Computed values

trigonal SnV2CGe2 [P3m1] | r2SCAN+rVV10 | average volume per atom: 17 A^3/atom
tetragonal YGaP2 [P-4m2] | r2SCAN meta-GGA | calculated VBM–CBM gap: 0.5 eV
MoSSe, two-dimensional crystal | DFT (PBEsol) | ⟨dNN⟩: 2.448 angstrom | separation of the outermost nuclei along the surface normal: 3.340 angstrom | length of lattice vector a: 3.159 angstrom | mean distance d_avg of the 6 nearest atoms from the Mo site: 2.475 angstrom
A15 Mo3Si | DFT (PBE) | average volume per atom: 15 A^3/atom; vs lab value: volume 14.64 Å³/atom (diffraction)
orthorhombic HfZr2O6 [Immm], at 1.5 GPa | DFT (PBE) | calculated VBM–CBM gap: 3.4 eV
La2O3 [P6/mmm], started as P-62m | DFT (PBEsol) | calculated lowest direct bandgap: 1.931 eV; vs lab value: La2O3 (C-form, Ia-3): optical gap 5.6 eV (film, onset of strong absorption, UV absorption edge)
tetragonal LiCu2CrO3 [P42/mnm] | r2SCAN meta-GGA | magnetization M: 0.4 Bohr magnetons per atom
cubic VMnCoAl [F-43m], on the lattice of NbMnCoAl | DFT (PBE) (remark: without LO-TO splitting) | ω_max(Γ): 308 cm⁻¹
monoclinic Co2NiCu [Cm] | MACE-MPA-0 (machine-learned potential) | GH: 89.68 GPa | E_VRH: 232.1 GPa | isotropic Poisson ratio (VRH): 0.294 | polycrystalline longitudinal sound velocity: 5.874 km s⁻¹ | isotropic aggregate VS: 3.174 km s⁻¹ | elastic Debye temperature θD: 471.4 K
MnFeSSe, two-dimensional crystal | DFT-LDA (remark: doubtful) | magnetization M: 0.3 Bohr magnetons per atom
PbBr2 [Cmce], +1% biaxial strain in the (001) plane, other dimensions held | HSE06 hybrid DFT | calculated lowest direct bandgap: 3.349 eV; vs lab value: unstrained PbBr2 (Pnma): band gap 4.23 eV (from exciton spectrum)
MnGaS2I [P2/m], on the lattice of MnGaSe2I | DFT (PBE) | largest atomic spin magnetic moment: 4.444 μB